Crystal & Space group & System & Functional & Remark & Result & experiment \\
\hline
cubic VN & - & - & r²SCAN & - & near-Fermi-level density of states (DOS, window half-width ≈ 0.2 eV) 0.806 states/eV per atom; mean Fermi speed 4.421 10⁵ m/s; shear modulus (VRH average) 175.1 GPa; isotropic Young's modulus in the Voigt–Reuss–Hill (VRH) scheme 447.6 GPa; C11 658.7 GPa; C12 175.4 GPa & shear modulus 159 GPa (isotropic average), Young's modulus 357 GPa (NaCl type); VN (cubic, Fm-3m): C11 530 GPa (epitaxial single-crystal film on MgO(001), 1.2 um thick, SAW velocity directional variation), C12 121 GPa (epitaxial single-crystal film on MgO(001), 1.2 um thick, SAW velocity directional variation) \\
InGaO₃ & No. 148 & +1.6% biaxial strain in the (0001) plane & PW91 & - & mean atomic volume 12 Å³/atom & unstrained InGaO3 (P63/mmc): volume 11.42 Å³/atom (diffraction) \\
Ti₄InAlP₂ & No. 187 & - & MACE-MPA-0 (machine-learned potential) & without LO-TO splitting & highest phonon wavenumber at q = 0 (without LO–TO splitting) 384 1/cm & - \\
AgCuMn₂Sb₂ & No. 115 & -0.75% biaxial strain in the (001) plane & PBEsol & - & mean atomic volume 17 Å³/atom & - \\